Calculated properties

| Crystal | Symmetry | System | Method | Remark | Result | expt. |
|---|---|---|---|---|---|---|
| MgZnO2 | P4/mmm | +1% uniaxial strain along [110] | HSE06 | - | computed band gap 3.39 eV | Mg0.5Zn0.5O (alloy): band gap 4.5 eV (film) |
| RbK2NaBr4 | P2/m | - | PBEsol | - | lowest optical phonon frequency at Γ (imaginary shown as negative) 38.09 cm^-1; average high-frequency dielectric constant 2.684; long-wavelength refractive index n_∞ averaged over polarisation directions 1.638 | - |
| AgKRbAs | P21/m, #11 | - | r²SCAN | without LO-TO splitting | top zone-centre optical mode 220 cm^-1 | - |
| Al2Ga2N3P | P3m1, #156 | +0.8% [1-100] uniaxial strain | HISS | - | near-Fermi-level density of states (DOS, window half-width ≈ 0.2 eV) 0.013 states/eV per atom | - |
| In2AlSe2O2 | C2/m, #12 | - | r²SCAN | - | computed band gap 0.00 eV | - |
| Zn2CdMgS4 | R3m, #160 | -1.2% [11-20] uniaxial strain | r²SCAN | - | static relative permittivity 8.2 | - |
| rock-salt TaC | Fm-3m | +1.5% uniaxial strain along [110] | PBEsol | - | atomic volume 11.0 Å3/atom | unstrained TaC (Fm-3m): volume 11.04 Å³/atom (diffraction) |
| TaN2F4 | P-1, #2 | uniaxial ε_[001] = +3%, ε_⊥ = 0 | rVV10 | - | computed band gap 0.00 eV | - |
| V2TaN | C2/m, #12 | - | r²SCAN | - | electron-phonon mass enhancement parameter λ 0.365; electronic mean free path at T = 300 K 6.105 nm | - |
| SnMoW | I4/mmm, #139 | ε_biax = +1% in the (001) plane | HSE12s | - | computed band gap 0.00 eV | - |
| GaK3P2O8 | C2/m, #12 | - | PBEsol | - | Debye temperature from elastic wave velocities 474.8 K | - |
| Ru2LaSiAs | I4mm, #107 | ε_biax = -0.5% in the (001) plane | HSE06 | - | near-Fermi-level density of states (DOS, window half-width ≈ 0.2 eV) 0.336 states/eV per atom | - |
| HfNiCuIn | F-43m | -1% biaxial strain in the (001) plane | HSE06 | - | near-Fermi-level density of states (DOS, window half-width ≈ 0.2 eV) 0.291 states/eV per atom; ⟨v_F⟩ 5.739 10⁵ m/s; total energy per atom referenced to zero strain 1.669 meV atom⁻¹; half-trace of the in-plane stress tensor (compression negative) -1.739 GPa | - |
| BTaO4 | F-43m | - | LDA+U | doubtful | hole effective mass (harmonic mean over directions) 1.817 m₀ | - |
| Co3Si | P63/mmc, #194 | -1.2% [0001] uniaxial strain | HSE06 | - | computed band gap 0.00 eV | unstrained Co3Si (phase not stated): band gap 0 eV (metallic, no gap) |
| Al3PAsSb | Cm | at 0.5 GPa | r²SCAN | - | longest As bond length in the first coordination shell 2.470 angstrom; dilatation ΔV/V -0.678 % | - |
| PdTa2 | P4/nmm, #129 | +2.25% shear, axes [001] and [100] | r²SCAN | - | ⟨d_NN⟩ 2.732 angstrom; shortest Ta–neighbor distance in the first coordination shell 2.698 angstrom; longest Ta bond length in the first coordination shell 3.297 angstrom | - |
| Zn3HgSTe3 | P3m1, #156 | - | MS-B86bl | - | computed band gap 0.00 eV | - |
| GaAl2Mn6V3 | Immm, #71 | - | r²SCAN+rVV10 | doubtful | near-Fermi-level density of states (DOS, window half-width ≈ 0.4 eV) 0.449 states/eV per atom; DOS spin polarization near E_F 11.39 %; largest atomic spin magnetic moment 3.395 μB | - |
| AlGa2ScN4 | P2/m, #10 | - | PBEsol | without LO-TO splitting | top zone-centre optical mode 701 cm^-1 | - |
| Ag4C2S5O | P1, #1 | - | r²SCAN | - | formation energy -0.10 eV atom⁻¹ | - |
| AlYGe | Cmcm, #63 | - | r²SCAN+D3(BJ) | - | formation energy -0.61 eV atom⁻¹ | - |
| MoAu2Cu | P4mm | - | PBEsol | - | elastic modulus C33 226.8 GPa; elastic modulus C44 58.42 GPa; direction-averaged ω_p 5.383 eV; ħω_p,ab 6.033 eV; bare c-axis plasma frequency ω_p,c 3.762 eV; ρ_0λ averaged over transport directions 10.31 10⁻¹⁶ Ω m² | - |
| Co3Ni | Pm-3m | - | HISS | doubtful: the cell isn't fully relaxed | lowest optical phonon frequency at Γ (imaginary shown as negative) 221.5 cm^-1 | - |